DFT results

Compound  Space group  Case  lab value  Functional  Remark  Result
cubic strontium titanate  -  -  band gap 3.2 eV (powder, photoelectrochemical photocurrent spectrum)  GW (G0W0 from PBE)  -  calculated electronic band gap 3.4 eV
orthorhombic magnesium silicon nitride  Pna21, No. 33  -  band gap 5.6 eV (X-ray emission and absorption)  LAK  -  calculated electronic band gap 5.2 eV
yttrium gallium nitride YGa3N4  Cmmm, No. 65  -  -  DFT-PBE  -  average volume per atom 11 Å³/atom
GeO4W  P2/c, No. 13  -  -  DFT-PBE  -  average volume per atom 14 Å³/atom
Cs2TiF6  P-3m1  +2.4% uniaxial strain along [1-100], other dimensions held  -  DFT-r2SCAN  -  total energy per atom referenced to zero strain 0.822 meV/atom; σ (uniaxial, tension positive) 1.099 GPa
HfSSe3Sn  P3m1, No. 156  -  -  PBE+D3(BJ)  -  elastic tensor component C33 38.21 GPa; elastic tensor component C44 9.43 GPa; νH 0.242
Sn3S5Se  P3m1  +1% uniaxial strain along [11-20]  -  PBE0@PBE  -  calculated electronic band gap 2.1 eV
intermetallic LaAg2Al3  P6/mmm, No. 191  -  -  MACE-MPA-0 (machine-learned potential)  without LO-TO splitting  highest phonon wavenumber at q = 0 (without LO–TO splitting) 320 cm-1